Within PET-OMat-S (machine-learned potential), ZrIrCuZn in I-4m2 is found to have an elastic constant C11 of 143.9 GPa, an elastic constant C12 of 151.4 GPa, an elastic constant C13 of 154.1 GPa, an elastic constant C33 of 193.5 GPa and an elastic constant C44 of 62.90 GPa.
Within DFT (PBEsol), ZrGe2O6 in Cm is found to have a shear modulus (Hill average) of 87.71 GPa, a Young's modulus (Hill average) of 227.9 GPa, a Poisson's ratio (Hill average) of 0.299, a longitudinal speed of sound in a polycrystal of 7.389 km/s and a transverse speed of sound in a polycrystal of 3.957 km/s.
Within HSE06+D3(BJ), Ag2TeI6 in R-3 is found to have a lowest optical phonon at the zone centre (negative if imaginary) of 21.75 cm⁻¹.
Sn2Si3Ge5 in R3m ([0001]–[1-100] shear strain: +1.5%) was studied in GFN1-xTB (tight binding), where its energy relative to the unstrained cell equals 0.447 meV/atom and its shear stress equals 0.381 GPa.
Within r2SCAN meta-GGA, Zn4CdS3Se2 in I4mm (remark: without LO-TO splitting) is found to have a highest zone-center phonon frequency of 325 cm-1.
Within DFT (PBEsol), Zn2Cd5Te7 in Imm2 is found to have a transverse speed of sound in a polycrystal of 1.673 km/s and an elastic Debye temperature of 175.5 K.
ZrTi2O in Cmmm was studied in LAK, where its volume equals 15 Å³/atom.
Within DFT (PBEsol), Sc2TiPt3 in Immm is found to have a density of states within about 0.2 eV of the Fermi level of 0.540 states/eV per atom, a shear modulus (Hill average) of 55.31 GPa, a Young's modulus (Hill average) of 148.6 GPa, a Poisson's ratio (Hill average) of 0.343, a longitudinal speed of sound in a polycrystal of 4.467 km/s and a transverse speed of sound in a polycrystal of 2.182 km/s.
Zr2TiAu in P4/mmm (biaxially strained by -1.6% in the (100) plane) was studied in optB86b-vdW, where its volume equals 19 Å³/atom.
Within DFT (PBEsol), Ba2HgGe in Fm-3m is found to have a bulk modulus of 33 GPa.
LaScO3 in P21/m was studied in r2SCAN meta-GGA, where its lowest optical phonon at the zone centre (negative if imaginary) equals 103.5 cm⁻¹.
Within r2SCAN meta-GGA, KNaZnS2 in C2/c is found to have a lowest optical phonon at the zone centre (negative if imaginary) of 50.79 cm⁻¹, a mean electronic relative permittivity of 3.679 and a long-wavelength refractive index (mean over directions) of 1.918.
Within HSE06 hybrid DFT, K2NaI2Br in Immm (remark: doubtful: the cell and its end members may not have kept one structure) is found to have an energy of mixing from K2NaI3 and K2NaBr3 in the Immm structure of 5.537 meV/atom.
FeSi in Pm-3m (at a pressure of 12 GPa) was studied in r2SCAN meta-GGA, where its lattice constant a equals 2.692 Å, its density equals 7.145 g/cm³, its mean distance to the nearest neighbour equals 2.331 Å, its shortest distance from Fe to its first shell of neighbours equals 2.331 Å, its longest distance from Fe to its first shell of neighbours equals 2.331 Å and its change in volume equals -3.967 %. When FeSi (P213) at ambient pressure is measured, the density is 6.1 g/cm³ (300 K). When FeSi (Pm-3m) is measured, a = 2.77 Å (film, X-ray diffraction).
CaZnSn in P4/nmm was studied in vdW-DF-cx, where its formation energy equals -0.5 eV/atom.
Within DFT (PBEsol), MgInBr2Cl in P4/mmm is found to have a highest zone-centre vibration of the computed cell of 337.4 cm⁻¹.